Simulation summary

compound  space group  case  experimental value  theory  remark  incompressibility [GPa]
Zr7C3N4  R-3m  -  -  PET-MAD-S 1.6 (machine-learned potential)  -  215
BeSiSb₂  Aem2  -  -  SevenNet-l3i5 (machine-learned potential)  -  70
CoAg7  I4/mmm  -  -  MACE-MPA-0 (machine-learned potential)  -  90
4H-SiC  P6₃mc  -  bulk modulus = 220 GPa (4H, 300 K)  DFT-LDA  -  227
LiTiRhGe  F-43m  constrained to the LiHfRhGe lattice  -  DFT-LDA  -  111
rock-salt YS  Fm-3m  -  bulk modulus = 93 GPa (powder, high-pressure energy-dispersive XRD)  AM05  -  101
CaPbTeO6  P312  -  -  DFT (PBEsol)  -  93
Sr₂VInAl₂S₈  P-42m  -  -  DFT (PBEsol)  -  37
MgSc₂SiSe₆  R-3  -  -  DFT-LDA  -  52
MgCdHg₂Te₄  I-42m  -  -  PET-MAD-S 1.6+D3(BJ) (machine-learned potential)  -  40
Cs₃RbS₂  P-4m2  -  -  SevenNet-l3i5 (machine-learned potential)  -  13
SnGeS₃  P-31m  -  -  rev-vdW-DF2  -  31
MnPt₄Li₃  Pmmm  -  -  DFT (PBEsol)  -  126
HfCu4Zn  F-43m  -  -  PET-OMat-S (machine-learned potential)  -  133
GeSi₄C₂  R3m  -  -  PET-OMAD-S (machine-learned potential)  -  121
Ta₄Ni  I4/m  -  -  PET-OMat-S (machine-learned potential)  -  195
BaIn₂  P6/mmm  -  -  SevenNet-l3i5 (machine-learned potential)  -  19
CdLi₂SiTe₄  I-42m  -  -  vdW-DF-cx  -  29
TiNiGe  P-6m2  -  -  PET-OMat-S (machine-learned potential)  -  143
Ti₂Pd₂GaSb  Ama2  -  -  PET-OMat-S (machine-learned potential)  -  125
BiBr₂I  C2/m  -  -  MACE-MPA-0+D3(BJ) (machine-learned potential)  -  9
1T-TiS₂  -  -  bulk modulus = 45.9 GPa  r²SCAN+D3(BJ)  -  44
As₂S₂Se  Pnnm  -  -  DFT (PBEsol)  -  30
ZrNbN  P4/nmm  -  -  hybrid DFT (HSE06)  -  220
Ag₃In₂Sn₃  R-3m  -  -  hybrid DFT (HSE06)  doubtful: it relaxed to a cell whose proportions differ from the given one's by over 8%  58
Fe₂PdNi₉  P4/mmm  -  -  MACE-MPA-0 (machine-learned potential)  -  203
Ni₅In₃  Cmmm  -  -  DFT (PBEsol)  -  154
Fe2Pt3Pd7  C2/m  -  -  DFT (r2SCAN)  -  206
HfW₂O₈  P-3m1  -  HfW2O8 (α, P213): bulk modulus = 69 GPa (298 K)  vdW-DF2  -  35
Sc₆In₂ON  P4/mmm  -  -  SevenNet-0 (machine-learned potential)  -  91
Mg2ScIn3  Cmmm  -  -  MACE-MPA-0 (machine-learned potential)  -  52
Fe₂Ni₉Si  P4/mmm  -  -  MACE-MPA-0 (machine-learned potential)  -  209